Calculated properties

r²SCAN+U+rVV10 run on TlCrBr4 (space group C2/c) finished: on-site magnetic moment m_Cr = 2.88 μ_B
r²SCAN run on NbPdCu2 (space group Pmmn) finished: free-carrier plasma energy without interband screening = 3.86 eV, lowest unscreened intraband plasma energy over electric-field directions = 2.77 eV, lowest-energy plasmon = 13.78 eV, opaque-surface solar absorptance α_sol = 42 %, visible transmittance T_vis at a film thickness of 10 nm = 19 %, width of the energy range where the principal components of Re ε differ in sign = 0.00 eV
r²SCAN run on YPtGe2 (space group Cmcm) finished: Re(ε) at 633 nm = 0.17, Im(ε) at 633 nm = 15
r²SCAN run on Ta2Rh3Zn (space group P-3m1) finished: average Bader volume of Ta = 13.4 Å³, average Bader volume of Rh = 17.4 Å³, average Bader volume of Zn = 11.0 Å³
r²SCAN+rVV10 run on C12H8MnN2O4 (space group C2/c) finished: occupation n_2p per N atom = 3.2, occupied N 2p band center relative to the valence band maximum = -5.01 eV, occupation n_1s per H atom = 0.6, occupied H 1s band center relative to the valence band maximum = -6.84 eV, occupation n_3d per Mn atom = 5.2, occupied Mn 3d band center relative to the valence band maximum = -1.55 eV
r²SCAN run on YbMnGe (space group Pnma) finished: product of resistivity and electron mean free path along the least favourable axis = 89.1 ×10⁻¹⁶ Ω m²
r²SCAN+rVV10 shifted to the HSE06 gap run on CsCdAsSe3 (space group P2_1/c) finished: static refractive index n(0) = 2.35, high-frequency dielectric constant = 5.54, index of refraction at 589 nm = 2.54, birefringence in the long-wavelength limit = 0.208, optical birefringence at 589 nm = 0.294, Vd = 7.9
r²SCAN run on YIr2 (space group P6_3/mmc) finished: formation energy per atom = -0.87 eV/atom; vs experimental value: YIr2 (Fd-3m): formation enthalpy -0.616 eV per atom (give or take 0.029, by direct-synthesis calorimetry)
r²SCAN run on BiScO3 (space group Pnma) finished: elastic constant C44 = 53.3 GPa, elastic constant C55 = 63.9 GPa, elastic constant C66 = 65.9 GPa
r²SCAN run on Ba2PdPaO6 (space group P4/mmm) finished: volume-normalized absorption cross section of a small nanosphere in water (400–700 nm) = 10 μm²/μm³, volume-normalized absorption cross section of a small nanosphere in water (700–1350 nm) = 23 μm²/μm³
r²SCAN run on Zr2Se3 (space group P-31c) finished: mean imaginary part of the interband dielectric function from 800 to 2500 nm = 18
r²SCAN run on BaMg2RuGa (space group P4/mmm) finished: free-carrier plasma energy without interband screening = 3.62 eV, lowest unscreened intraband plasma energy over electric-field directions = 3.27 eV, lowest-energy plasmon = 11.20 eV, opaque-surface solar absorptance α_sol = 60 %, visible transmittance T_vis at a film thickness of 10 nm = 43 %, width of the energy range where the principal components of Re ε differ in sign = 0.00 eV
GW (G0W0 from r²SCAN) run on pyrochlore Nd2Pt2O7 (remark: 4f levels left out) finished: theoretical minimum direct energy gap = 3.03 eV, Z_VBM = 0.74, Z factor at the conduction band edge = 0.77, theoretical band gap including spin-orbit coupling = 2.56 eV, theoretical smallest direct gap including spin–orbit coupling (SOC) = 2.75 eV
r²SCAN run on TaNb6Pt (space group Amm2) finished: elastic constant C11 = 291 GPa, elastic constant C12 = 175 GPa, elastic constant C13 = 141 GPa, elastic constant C22 = 275 GPa, elastic constant C23 = 138 GPa, elastic constant C33 = 313 GPa
r²SCAN+rVV10 run on FrNa4I5 (space group C2/m) finished: average Bader charge of Fr = 0.81 e, average Bader charge of Na = 0.87 e, average Bader charge of I = -0.86 e
r²SCAN run on Fe4CoAl (space group P4/mmm) finished: on-site magnetic moment m_Co = 1.95 μ_B, on-site magnetic moment m_Al = -0.11 μ_B